Cs8Ta6O19 (I4/m): theory against experiment

Volume: calculated: r2SCAN 21.04 Å³/atom | measured: 20.67 Å³/atom (diffraction)